According to isotropic Eliashberg theory in r2SCAN, LiPd3H4 [Pbam] has an isotropic Eliashberg T_c of 0.5 K. According to r2SCAN+rVV10, Ba2PbSbO6 [R-3] has a heat of formation of -2.2 eV/atom. According to Ziman's formula (on r2SCAN's electron-phonon coupling, with PBEsol's spin-orbit correction), ScZr3Pd4Pt8 [I4/mmm] (spin-orbit: if heavy) has a temperature coefficient of the phonon-limited resistivity at room temperature (r2SCAN, with any spin-orbit correction) of 0.355 % per K. At the r2SCAN level, PaRuGe [Pnma] shows a Fermi velocity (RMS average) of 1.99 10⁵ m/s. According to HSE06, orthorhombic lanthanum borate has a calculated energy band gap of 6.7 eV. According to r2SCAN, GeP [Fm-3m] has a mean atomic volume of 17 Å³/atom. In the lab, GeP (C2/m) shows a volume of 20.75 Å³/atom (90 K, diffraction). At the r2SCAN+U level, a (11-2)-oriented NiMnIn2O6 surface [P21/c] shows a surface energy per unit area of 1.5 J m⁻². According to r2SCAN, Mg4NiSb [Cmce] has a magnetization M of 0.0 μB/atom.